Calculated properties

Crystal  Symmetry  Case  Functional  Remark  Result  observed
indium gallium aluminum arsenide In2GaAl2As5  Imm2  (010) surface plane, 6.2 Å thin film  HISS+SOC  -  computed lowest direct band-gap energy E_dir 1.434 eV  -
Ti-Au-Zn compound TiAu2Zn2  Cmcm  (001) surface plane, 6.5 Å thin film  HSE06 hybrid DFT  -  computed bandgap 0.00 eV  -
indium gallium aluminum phosphide In4GaAlP6  P3m1  neutral point defect V_{P} (site 4 of 6), periodic cell with 48 atoms  DFT (PBEsol)  -  computed electronic gap between occupied and empty levels 0.000 eV  -
Pd-Ni compound Pd3Ni  I4/mmm  (100) surface plane, 7.6 Å thin film  r2SCAN meta-GGA  -  work function φ 4.94 eV  -
Si5C  P2/m  As substituting for Si (site 3 of 5), 1 in 20  r2SCAN meta-GGA  -  lattice parameter along the a axis 6.271 Å; lattice constant b 3.617 Å; length of lattice vector c 8.776 Å; avg. dopant–NN distance (4 neighbors) 2.392 Å; volume change per atom 0.326 %  -
barium hafnium arsenide BaHfAs2  P63/mmc  (11-20) surface plane, 4.0 Å thin film  DFT (PBEsol)  -  IP 3.96 eV  -
TaW2S4Se2  Cm  -  r2SCAN+D3(BJ)  -  average distance from Se to its 3 nearest neighbors 2.557 Å  -
niobium selenide NbSe4  C2/c  -  TPSS  -  mean density of states in a window of roughly ±0.4 eV centred on EF 0.265 states/eV per atom  -
Y4InSe3  I4/mmm  (100) surface, 8.7 Å film  r2SCAN+rVV10  -  E_surf 0.81 J/m²  -
Cd4S3Te  P-4m2  point defect As_{S} (site 2 of 2), sublattice concentration 1/12  r2SCAN meta-GGA  -  lattice parameter along the a axis 4.265 Å; length of lattice vector c 12.22 Å; avg. dopant–NN distance (4 neighbors) 2.576 Å; volume change per atom 0.648 %  -
cadmium mercury zinc sulfide Cd5Hg2ZnS8  Cm  neutral point defect V_{Cd} (site 3 of 5), periodic cell with 48 atoms  HSE06 hybrid DFT  doubtful  net μ_spin per cell 1.989 μB  -
barium zinc nickel oxide Ba3ZnNi2O6  C2  -  PET-OMat-S+D3(BJ) (machine-learned potential)  -  volume per atom 17.0 A^3/atom  -
Ga5NPAs3  Imm2  (010) surface, 7.6 Å film  DFT (PBEsol)  -  computed lowest direct band-gap energy E_dir 0.171 eV  -
Pb3Sn2S3Se2  Cm  I substituting for Se (next to 6 Pb), 1 in 6  DFT-LDA  doubtful: it includes the strain energy of another functional's geometry  energy of substitution 0.33 eV  -
HfAsP  P4/nmm  -  HISS  -  computed bandgap 0.00 eV  -
strontium chromium nitride Sr2CrN3  P-1  (001) surface plane, 18.1 Å thin film  DFT-LDA  doubtful: it includes the strain energy of another functional's geometry  E_surf 1.03 J/m²  -
Ru-Pt-Ni-Al compound RuPt2NiAl4  I4/mmm  neutral point defect Ru_{Ni}, 32-atom cell, chemical potentials of the pure elements  r2SCAN+rVV10  -  formation energy -0.70 eV  -
HfTi5N4O6  Cm  vanadium dopant on a titanium site (site 2 of 5), sublattice concentration 1/15  optPBE-vdW  doubtful: it includes the strain energy of another functional's geometry  energy of substitution 2.19 eV  -
Sc4P3Te  P63/mmc  -  DFT-LDA  -  mean density of states in a window of roughly ±0.4 eV centred on EF 0.270 states/eV per atom  -
zirconium selenide ZrSe2  P-6m2  -  HSE06+D3  -  computed lowest direct band-gap energy E_dir 1.743 eV  ZrSe2 (P-3m1): smallest direct gap 1.61 eV
hafnium titanium nitride HfTi3N  Pmn21  neutral point defect V_{Ti} (13-fold site), periodic cell with 30 atoms  r2SCAN+SOC  -  mean density of states in a window of roughly ±0.4 eV centred on EF 0.805 states/eV per atom  -
Hg-Bi compound HgBi2  P-3m1  (10-10) surface plane, 3.9 Å thin film  r2SCAN+D3(BJ)+SOC  doubtful  work function φ 4.01 eV  -
lead hafnium oxide PbHfO3  R-3  (11-20) surface plane, 5.6 Å thin film  rev-vdW-DF2  -  computed bandgap 2.96 eV  bulk PbHfO3 (perovskite, Pbam): band gap 3.4 eV (optical measurement)
Ni2SiO4 spinel  -  point defect Li_{Ni}, sublattice concentration 1/8  DFT (PBEsol)  doubtful: the moment doesn't fit the electron count, so bands are partly filled on this k-mesh  net μ_spin per cell 13.61 μB; maximum local spin moment 1.575 μB  -